Simulation summary

Q: What does hybrid DFT (HSE06) give for BOYS [No. 148]?
A: The calculated minimum direct band gap is 6.27 eV, the ρ is 4.15 g/cm³ and the E_compound − E_competing phases is 9 meV atom⁻¹.

Task: estimate the DFT (r2SCAN) result for Ta4FeSiB2 [No. 140].
Answer: cell volume per atom 13.1 Å³ per atom

Task: estimate the r2SCAN+rVV10 result for Ag3Si5As6 [No. 217].
Answer: bulk modulus 73 GPa

Q: What does DFT (r2SCAN) give for CuZn2AlS4 [Pmn21]?
A: The enthalpy of formation is -0.97 eV per atom.

Task: estimate the r2SCAN+rVV10 result for antiperovskite Ca3SnO [Pm-3m].
Answer: cell volume per atom 22.1 Å³ per atom
Experiment gives it a volume of 22.59 Å³/atom (diffraction).

Q: What does RPBE give for a (111)-oriented Ag2Au8Al surface [No. 12] (remark: perhaps lowered by a distortion)?
A: The surface energy γ is 0.54 J m⁻².

Q: What does r2SCAN+rVV10 give for Ca3PdAu2Sn3 [No. 189]?
A: The elongation of the Wulff shape is 1, the degree of flatness of the equilibrium particle shape is 1.03, the average surface energy γ_avg of the Wulff particle is 0.96 J m⁻², the ΔEf (5 nm particle) is -0.631 eV per atom, the equilibrium morphology sphericity is 0.95 and the proportion of the equilibrium crystal habit covered by {0001} faces is 1 %.

Task: estimate the the study of adsorption in HSE06 (starting from r2SCAN+rVV10's structures) result for a (001)-oriented K3VSe4 surface [No. 62] (slab: large).
Answer: hydrogen adsorption energy calculated with the HSE06 hybrid functional 0.01 eV

Task: estimate the r2SCAN+rVV10 result for Hg7In2Se8S2 [No. 81].
Answer: calculated VBM–CBM gap 0.62 eV

Q: What does DFT (r2SCAN) give for Sc2Os3Al [No. 194]?
A: The shear modulus μ is 55 GPa and the elastic modulus is 152 GPa.

Task: estimate the r2SCAN+rVV10 result for Cd3Te2Cl2 [P42/nmc].
Answer: ρ 5.22 g/cm³, E_compound − E_competing phases 35 meV atom⁻¹ and cohesive energy per atom 2.51 eV per atom

Q: What does DFT (r2SCAN) give for dihafnium sulfide [No. 194]?
A: The net magnetic moment μ is 0.00 Bohr magnetons per atom.

Q: What does DFT (r2SCAN) give for a (101)-oriented NaLiCuP surface [No. 31]?
A: The surface energy γ is 0.41 J m⁻².

Q: What does DFT (r2SCAN) give for BaRu2P2 [No. 139]?
A: The cell volume per atom is 19.9 Å³ per atom.

Q: What does DFT (r2SCAN) give for Y2BiScO6 [No. 148]?
A: The shear modulus μ is 59 GPa and the elastic modulus is 154 GPa.

Task: estimate the DFT (r2SCAN) result for a (10-17)-oriented AgAl4 surface [No. 166].
Answer: workfunction 4.14 eV

Q: What does HSEsol give for Cs17Pr18AuS36 [No. 38] (remark: 4f levels left out)?
A: The calculated VBM–CBM gap is 2.97 eV.

Q: What does DFT (r2SCAN) give for the (0001) surface of KTaN2 [R-3m]?
A: The surface energy γ is 0.81 J m⁻².

Task: estimate the learned potential, on a structure that it relaxed and DFT didn't result for the (01-18) surface of ScHf2TiC4 [R-3m] (slab: large).
Answer: hydrogen adsorption energy predicted by a machine-learning interatomic potential on a structure optimised by the potential rather than by DFT -1.37 eV

Q: What does DFT (r2SCAN) give for ScNiC2 [No. 129]?
A: The cell volume per atom is 10.2 Å³ per atom.

Task: estimate the DFT (r2SCAN) result for Fe5Al4Si [No. 123].
Answer: formation energy of the most stable exchange antisite pair 0.36 eV

Q: What does DFT (r2SCAN) give for the (01-13) surface of YAl2Ge2 [P-3m1]?
A: The surface energy γ is 0.75 J m⁻².

Q: What does DFT (r2SCAN) give for K4CuCl5 [No. 12]?
A: The cell volume per atom is 30.9 Å³ per atom.

Q: What does r2SCAN+rVV10 give for a (211)-oriented KGaSe2 surface [No. 119]?
A: The surface energy γ is 0.47 J m⁻².

Task: estimate the r2SCAN+rVV10 result for Bi2Zn2Sb4Te4Se2S5 [No. 164] (remark: with spin-orbit coupling).
Answer: E_compound − E_competing phases 62 meV atom⁻¹

Q: What does GW (G0W0@r2SCAN) give for Tl3InZr2O10 [No. 11] (start: r²SCAN)?
A: The calculated VBM–CBM gap is 1.84 eV.

Q: What does DFT (r2SCAN) give for a neutral Fe vacancy in FeRh2Cu [Fm-3m]?
A: The change in net magnetic moment per vacancy is 3.41 Bohr magnetons.

Q: What does DFT (r2SCAN) give for Ni8Zn3GeSi12 [No. 44]?
A: The elongation of the Wulff shape is 1, the degree of flatness of the equilibrium particle shape is 1, the average surface energy γ_avg of the Wulff particle is 1.41 J m⁻², the ΔEf (5 nm particle) is -0.186 eV per atom and the equilibrium morphology sphericity is 0.93.

Task: estimate the DFT (r2SCAN) result for Rb3Ti8O17 [Cm].
Answer: maximum on-site magnetic moment 0.32 Bohr magnetons, saturation magnetization 0.03 T and ferromagnetic stabilization energy relative to the lowest competing magnetic order 13 meV per magnetic atom

Q: What does DFT (r2SCAN) give for RhIn [No. 123]?
A: The cell volume per atom is 16.4 Å³ per atom.
Experiment gives RhIn (Pm-3m) a volume of 16.32 Å³/atom (diffraction).

Q: What does r2SCAN+U give for Tl2Cr3O12 [No. 148]?
A: The enthalpy of formation is -1.37 eV per atom.

Q: What does DFT (r2SCAN) give for a (100)-oriented BaCuGa surface [No. 12]?
A: The workfunction is 2.18 eV.